Simulation summary

Formula, Space group, System, experimental value, Theory, Remark, Result
CoCl2, C2/m, -, CoCl2 (R-3m): volume = 21.09 Å³/atom (diffraction), rev-vdW-DF2, not the ground state, atomic volume 20.0 Å3/atom
Ba2ZrSnO6, P4/mmm, -, -, r2SCAN meta-GGA, -, D_calc 6.640 g/cm^3; average nearest-neighbor distance ⟨dNN⟩ 2.245 Å; a-axis lattice constant 4.182 Å; unit-cell parameter c 8.302 Å; average nearest-neighbor distance at the 4-coordinate Ba site 2.925 Å
AgGaS2, Pmn21, -, "AgGaS2 (I-42d): formation enthalpy = -302.8 kJ/mol (298 K, EMF)", PET-OMAD-S (machine-learned potential), -, E_f -0.43 eV per atom
FePdB2, I-4m2, on the lattice of FeNiB2, -, DFT (PBE), -, total magnetic moment per atom 0.17 μB/atom